First-principles data

When MoSiC2 (space group No. 160) is calculated with r2SCAN meta-GGA, the volume per atom is 10.3 Å^3/atom.

We ran r2SCAN meta-GGA on Hf2GeO2 (space group No. 74) (NSP calculation) and found that its volume per atom is 15.9 Å^3/atom.

When GaTa3O9 (space group No. 38) (NSP calculation) is calculated with r2SCAN meta-GGA, the volume per atom is 13.0 Å^3/atom.

We ran r2SCAN meta-GGA on Fe4CoNi3 (space group Im-3m) and found that its volume per atom is 11.5 Å^3/atom.

When CoPdZrO6 (space group No. 29) is calculated with r²SCAN+U, the volume per atom is 10.1 Å^3/atom.

We ran r2SCAN meta-GGA on BaIrTe3 (space group No. 14) and found that its volume per atom is 33.9 Å^3/atom.

We ran r2SCAN meta-GGA on WMoN4 (space group No. 223) (NSP calculation) and found that its volume per atom is 30.0 Å^3/atom.

We ran DFT (PBEsol) on Nb8Co4C9 (space group C2/m) and found that its volume per atom is 11.0 Å^3/atom.

When YBiO (space group No. 139) is calculated with r²SCAN+rVV10, the volume per atom is 21.6 Å^3/atom.

We ran r2SCAN meta-GGA on Zr3TiB8 (space group No. 69) and found that its volume per atom is 9.9 Å^3/atom.

When PdGaS3 (space group No. 10) is calculated with r²SCAN+rVV10, the volume per atom is 20.8 Å^3/atom.

When Be3Sc2Th3O12 (space group No. 230) is calculated with r2SCAN meta-GGA, the volume per atom is 11.7 Å^3/atom.

We ran r2SCAN meta-GGA on VTlH (space group No. 11) (NSP calculation) and found that its volume per atom is 13.8 Å^3/atom.

When MgSb5 (space group No. 164) is calculated with r²SCAN+rVV10, the volume per atom is 29.2 Å^3/atom.

When Cu2Ni3S4 (space group P21/c) (no spin) is calculated with r²SCAN+rVV10, the volume per atom is 14.4 Å^3/atom.

When Hf3Te5 (space group C2/m) is calculated with r²SCAN+rVV10, the volume per atom is 28.8 Å^3/atom.

When Zn4BeO5 (space group P21) is calculated with r2SCAN meta-GGA, the volume per atom is 10.6 Å^3/atom.

We ran r²SCAN+U+rVV10 on Bi2NiHfO6 (space group R3) and found that its volume per atom is 15.2 Å^3/atom.

When K2NaMnH6 (space group No. 164) is calculated with r2SCAN meta-GGA, the volume per atom is 16.2 Å^3/atom.

We ran r²SCAN+rVV10 on MgHg3O4 (space group No. 166) and found that its volume per atom is 14.8 Å^3/atom.

When RbOCN (space group No. 57) is calculated with r²SCAN+rVV10, the volume per atom is 17.6 Å^3/atom.

When Hf(CO3)2 (space group No. 2) is calculated with r²SCAN+rVV10, the volume per atom is 10.9 Å^3/atom.

We ran r2SCAN meta-GGA on Fe32AsS31 (space group No. 99) and found that its volume per atom is 19.6 Å^3/atom.

In the lab, TeSeO4 (P1) shows a volume of 15.14 Å³/atom (diffraction). When TeSeO4 (space group No. 46) is calculated with r²SCANh, the volume per atom is 15.7 Å^3/atom.

We ran r²SCAN+U on Hf2TiO5 (space group No. 29) and found that its volume per atom is 11.8 Å^3/atom.

When Cs3SiTe3 (space group No. 12) is calculated with r2SCAN meta-GGA, the volume per atom is 46.7 Å^3/atom.

Experiment gives AgTaS3 (Cmc21) a volume of 18.39 Å³/atom (diffraction). We ran r2SCAN meta-GGA on AgTaS3 (space group No. 9) and found that its volume per atom is 21.7 Å^3/atom.

When Ba4CuN3 (space group P2/m) is calculated with r2SCAN meta-GGA, the volume per atom is 27.3 Å^3/atom.

When SrGaS3 (space group C2) is calculated with r²SCAN+rVV10, the volume per atom is 23.4 Å^3/atom.

We ran r²SCAN+rVV10 on AlBSF4 (space group No. 69) and found that its volume per atom is 11.4 Å^3/atom.

When CuFeRu2O6 (space group C2/m) is calculated with r²SCAN+U, the volume per atom is 11.2 Å^3/atom.

We ran r²SCAN+U+rVV10 on Mg2MnSnO6 (space group No. 73) and found that its volume per atom is 10.6 Å^3/atom.